First-principles data

formula & symmetry & system & observed & functional & volume [Å³ per atom] \\
\hline
HfTiO$_4$ & P2/c & - & - & PBEsol & 13 \\
Li$_2$IrReO$_6$ & R3 & - & - & SevenNet-0 (machine-learned potential) & 10 \\
MoP & P-6m2 & - & volume 14.35 Å³/atom (diffraction) & PET-OMat-S (machine-learned potential) & 14 \\
h-BN & P63/mmc & +0.75% uniaxial strain along [1-100] & unstrained BN (P63/mmc): volume 9.04 Å³/atom (diffraction) & GFN1-xTB (tight binding) & 9 \\